Calculated properties

cubic perovskite SrCoO3 in Pm-3m, -1.6% biaxial strain in the (001) plane by optB88-vdW → computed E_gap 0.0 eV
D022 TaAl₃ in No. 139 by PBE (remark: without LO-TO splitting) → highest-frequency Γ mode without LO–TO splitting 349 cm-1
orthorhombic O5 Ti1 W1 in No. 38 by PBE → cell parameter a 3.787 angstrom, lattice constant b 3.825 angstrom, cell parameter along the c axis 12.84 angstrom, ρ_calc 5.564 g/cm3, avg. NN distance rNN 1.896 angstrom, minimum first-shell distance around W 1.824 angstrom
monoclinic ordered Ta₀.₅Nb₀.₅N in No. 8 by r2SCAN → E_f -0.9 eV per atom
monoclinic Al3 B1 N6 Y2 in No. 8 by GLLB-SC → harmonic average of the effective mass of holes over crystal directions 1.171 m_0
VN in P63/mmc, +1% biaxial strain in the (0001) plane, other dimensions held by PBEsol → N(E) within ~0.2 eV of EF 0.412 states/eV per atom, ⟨vF⟩ 2.830 10⁵ m/s, elastic strain energy 4.184 meV atom⁻¹, mean in-plane stress σ∥ (positive = tensile) 8.040 GPa
tetragonal O4 Pb1 Si1 in No. 82 by PBEsol → ρ_calc 4.574 g/cm3, avg. NN distance rNN 1.710 angstrom, cell parameter a 5.362 angstrom, cell parameter along the c axis 7.559 angstrom, average of the 4 shortest interatomic distances from the Pb site 2.061 angstrom
tetragonal ordered Ge₀.₂₅Si₀.₇₅ in No. 115, -4.5% biaxial strain in the (001) plane, other dimensions held by PET-OMat-S (machine-learned potential) → elastic strain energy 55.56 meV atom⁻¹, mean in-plane stress σ∥ (positive = tensile) -10.27 GPa
monoclinic Mg2 S1 Te4 Zn3 in No. 8 by PET-MAD-S 1.6 (machine-learned potential) → E_f -0.9 eV per atom
tetragonal Ta1 Te4 in No. 124 by PET-OMAD-S (machine-learned potential) → cell volume per atom 29 A^3/atom; vs experiment: Ta1 Te4 (P4cc): volume 28.89 Å³/atom (diffraction)
orthorhombic Hf1 N1 Ti1 in No. 65, +3% biaxial strain in the (001) plane by PET-MAD-S 1.6 (machine-learned potential) → elastic strain energy 29.31 meV atom⁻¹, mean in-plane stress σ∥ (positive = tensile) 10.78 GPa
Pb2ZrTiO6 in Cm by PBEsol (remark: doubtful) → me* 0.70 m_0
monoclinic O9 Pb3 Sn1 Ti2 in No. 8, +1% uniaxial strain along [010] by LDA (remark: doubtful: the cell may not be fully relaxed) → harmonic average of the effective mass of holes over crystal directions 0.594 m_0, elastic strain energy 0.873 meV atom⁻¹, axial stress under uniaxial loading (tensile positive) 2.280 GPa
orthorhombic Ti1 W1 in No. 65, +1.2% shear strain between [010] and [100] by r2SCAN → N(E) within ~0.2 eV of EF 1.279 states/eV per atom, ⟨vF⟩ 4.248 10⁵ m/s
trigonal Al2 In3 N6 Sc1 in No. 157, -2.4% uniaxial strain along [11-20] by PBE (remark: doubtful) → harmonic average of the effective mass of holes over crystal directions 0.503 m_0
WC-type WN by r2SCAN → bulk modulus 401 GPa; vs experiment: bulk modulus 383 GPa